Calculated properties

- C$_2$HgN$_2$S$_2$ (space group P2$_1$/c), using the C$_2$HgN$_2$Se$_2$ cell parameters: MN12-SX calculated smallest direct gap 3.878 eV
- PbLaSbO$_6$ (space group P312), +2% (11$\bar{2}$0) biaxial strain: DFT-HSE06 calculated smallest direct gap 3.728 eV
- CaAgSbO$_4$ (space group I$\bar{4}$): TM calculated smallest direct gap 1.182 eV
- BiSAt (space group P2$_1$/m), +4.5% axial strain in the [100] direction: PBE0 calculated smallest direct gap 2.800 eV
- CuLuSe$_2$ (space group Pnma): TPSSh calculated smallest direct gap 2.052 eV
- CaRbSbI$_6$ (space group P312): RS-DDH calculated smallest direct gap 3.959 eV
- Zr$_2$GeTiO$_8$ (space group I$\bar{4}$): DFT-PBEsol calculated smallest direct gap 3.467 eV
- orthorhombic SiS$_2$, -0.75% axial strain in the [010] direction: r2SCAN+D4 calculated smallest direct gap 3.508 eV
- rock-salt MgSe (space group Fm-3m): HSE12 calculated smallest direct gap 3.871 eV; vs measured: MgSe (zinc blende, F-43m): band gap 4.05 eV (300 K)
- Sn5SSe3Te (space group R3m), on the lattice of Pb5SSe3Te: DFT-HSE06 calculated smallest direct gap 0.318 eV
- IrTaSi (space group F$\bar{4}$3m), -1.5% axial strain in the [111] direction: BEEF-vdW calculated smallest direct gap 1.393 eV
- rutile SnO$_2$, -2.4% (100) biaxial strain: DFT (LDA) calculated smallest direct gap 1.351 eV; vs measured: unstrained SnO2 (P42/mnm): band gap 3.6 eV (300 K, optical)
- NiGe3Se2Te2 (space group Cm), on the lattice of SnGe3Se2Te2: HISS (remark: doubtful) calculated smallest direct gap 0.865 eV
- Li2InGaO4 (space group I-4), at 3 GPa: DFT-HSE06 calculated smallest direct gap 3.996 eV
- ordered ZnS$_{0.5}$Te$_{0.5}$ (space group R3m), +3.6% [0001]/[1$\bar{1}$00] shear strain: DFT-PBEsol calculated smallest direct gap 0.275 eV
- AlGe$_2$Sb (space group I$\bar{4}$2d), +1.6% (001) biaxial strain: HISS calculated smallest direct gap 0.936 eV, energy relative to the unstrained cell 4.631 meV/atom, mean in-plane stress, positive in tension 1.746 GPa